Calculations on a (101) slab of orthorhombic V1 W1 Zr1 (Imma, orthorhombic) with r2SCAN yield a γ_surf of 2.60 J/m². Calculations on the (11-21) surface of IrB (P-6m2) with r2SCAN yield a r²SCAN ΔE_ads(O) of -0.68 eV, a r²SCAN ΔE_ads(C) of 2.73 eV and a r2SCAN-calculated ΔΔE_ads(C − O) of 3.407 eV. With r²SCAN+rVV10, we obtain for In15Ge16TcTe48 (C2) an E_f of -0.25 eV per atom. With HSE06, we obtain for tetragonal Bi1 In1 S2 (P4/nmm, tetragonal) a theoretical smallest direct gap of 1.08 eV, a theoretical electronic band gap Eg with SOC included of 0.34 eV, a theoretical density of 5.93 g/cm³ and an energy relative to competing phases of 204 meV per atom. With r2SCAN, we obtain for MnPd3Pt4 (I4/mmm) a theoretical Eg of 0.00 eV. Calculations on Sb on Ti's site in LiNbO3-type ZnTiO3 (R3c) with the study of a defect (r²SCAN, against HSE06's band edges) yield a formation energy of the defect with the Fermi level at mid-gap, under growth conditions that favour it of -0.61 eV. With r²SCANh, we obtain for stannite-type copper zinc tin sulfide an average volume per atom of 19.8 Å3/atom. In experiments on Cu2ZnSnS4 (I-4), the volume is 20.02 Å³/atom (293 K, diffraction). Calculations on orthorhombic Os1 Si1 Ti1 (Ima2, orthorhombic) with r2SCAN yield a theoretical density of 10.36 g/cm³, an energy relative to competing phases of -93 meV per atom, an E_coh of 6.63 eV per atom and a density of states at the Fermi level of 0.28 per eV per atom. Calculations on a (041) slab of tetragonal Hg1 Na2 Sn1 Te4 (I-4, tetragonal) with r²SCAN+rVV10 (remark: perhaps lowered by a distortion) yield a γ_surf of 0.32 J/m². Calculations on orthorhombic Mg2 N3 Ta1 (Cmc21, orthorhombic) with r²SCANh yield an E_f of -1.28 eV per atom. With r2SCAN, we obtain for orthorhombic Al1 Mg1 Mn1 O4 (Imma, orthorhombic) a theoretical density of 4.01 g/cm³, an energy relative to competing phases of 30 meV per atom and an E_coh of 5.62 eV per atom. With r²SCAN+rVV10, we obtain for rhombohedral As1 Bi1 Ge1 Zn1 (R3m, rhombohedral) a modulus of rigidity of 24 GPa and an E-modulus of 63 GPa. Calculations on Mo3Ni3C (Fd-3m) with r2SCAN yield an E_f of -0.04 eV per atom. Calculations on a (210) slab of β-brass (CuZn) with r2SCAN yield a work function Φ of 4.46 eV. Calculations on tetragonal Al1 Cu1 Ni6 (P4/mmm, tetragonal) with r2SCAN yield an average volume per atom of 10.8 Å3/atom. Calculations on a (110) slab of orthorhombic Hg1 Li2 Se4 Si1 (Pmn21, orthorhombic) with r²SCAN+rVV10 yield a γ_surf of 0.32 J/m². With r2SCAN, we obtain for TiNbSi (Fmmm) an average volume per atom of 15.9 Å3/atom. Calculations on the (10-10) surface of Rh2GaGe2 (P-3m1) with r2SCAN yield a γ_surf of 1.13 J/m². Calculations on monoclinic Ag2 F5 Pd1 (C2/c, monoclinic) with HSE06 yield a theoretical smallest direct gap of 2.75 eV. Calculations on rhombohedral Se4 Te1 Y5 (R-3m, rhombohedral) with r²SCAN+rVV10 yield a ⟨γ⟩_Wulff of 0.744 J/m², a flatness of the crystal's equilibrium form of 1.02, an elongation of the equilibrium crystal habit of 1, a sphericity of the Wulff shape of 0.85 and a nanoparticle formation energy (size 5 nm) of -1.773 eV per atom. Calculations on a (100) slab of orthorhombic Al6 Co5 Mn1 (Cmmm, orthorhombic) with r2SCAN (remark: on (100), N next to Co and Mn, H to Al, Co and Mn) yield a DFT-r2SCAN energy of side-by-side NH3 dissociation products of -0.85 eV. Calculations on LiTlTe2 (I-42d) with r²SCAN+rVV10 yield a {001} Wulff area fraction of 8 %. With r2SCAN, we obtain for a (110) slab of orthorhombic Ca23 O32 Pd1 Sn4 (Cmmm, orthorhombic) a γ_surf of 0.79 J/m². With PBEsol, we obtain for tetragonal Ge2 Ti3 (P4/mbm, tetragonal) an E_f of -0.72 eV per atom.